{"compound": "MoV2O6", "space_group": "#136", "system": "(100) face, 4.7-Å-thick slab", "method": "PBEsol", "work function [eV]": 5.47}
{"compound": "CuPtSrAs2", "space_group": "#129", "system": "(100) face, 4.3-Å-thick slab", "method": "PET-MAD-S 1.6 (machine-learned potential)", "surface energy [J/m²]": 0.70}
{"compound": "double perovskite ReFeSr2O6", "space_group": "#87", "system": "(100) face, 5.5-Å-thick slab", "method": "HSE06", "net magnetic moment [μB per atom]": 0.50}
{"compound": "ordered Y3Au2Al0.5Ga0.5", "space_group": "#139", "method": "r²SCAN+SOC", "remark": "doubtful: it includes the strain energy of another functional's geometry", "energy of mixing from Y3Au2Al and Y3Au2Ga in the P4/mmm structure [meV/atom]": 3.294}
{"compound": "ordered TaPtAl0.25In0.75", "space_group": "#215", "method": "LDA", "remark": "doubtful: it includes the strain energy of another functional's geometry", "formation energy [eV per atom]": -0.47}
{"compound": "hexagonal CdTe", "method": "r2SCAN", "bulk modulus [GPa]": 40, "experimental value": "CdTe (F-43m): bulk modulus = 43.7 GPa"}
{"compound": "Fe2B2O5", "space_group": "P-1", "method": "PBEsol+DMFT", "largest lasting moment of a d shell in the paramagnet [μB]": 3.854, "largest instantaneous moment of a d shell [μB]": 3.875}
{"compound": "MnRu2Sb", "space_group": "Fm-3m", "method": "SCAN", "density of states within about 0.4 eV of the Fermi level [states/eV per atom]": 0.518, "spin polarisation near the Fermi level [%]": 89.08, "largest spin moment on one atom [μB]": 3.648, "experimental value": "ordered moment = 4.4 μB (for Mn, neutron diffraction)"}
{"compound": "Mn3CrHf2", "space_group": "#166", "system": "rhenium on the manganese site, 1-in-12 replacement", "method": "r2SCAN", "remark": "doubtful", "substitution energy [eV]": -0.40}
{"compound": "InCo3Y3", "space_group": "#63", "system": "neutral cobalt antisite on the indium site, supercell of 42 atoms", "method": "r2SCAN", "density of states within about 0.4 eV of the Fermi level [states/eV per atom]": 0.810, "spin polarisation near the Fermi level [%]": -25.44, "net spin moment of the cell [μB]": 16.57, "largest spin moment on one atom [μB]": 1.828}
{"compound": "SnSc2MgO6", "space_group": "#146", "system": "copper on the magnesium site, 1-in-4 replacement", "method": "PBEsol", "substitution energy [eV]": 5.33}
{"compound": "MAX-phase GaZr2C", "system": "(10-10) face, 14.3-Å-thick slab", "method": "r2SCAN", "remark": "doubtful: it includes the strain energy of another functional's geometry", "surface energy [J/m²]": 2.33}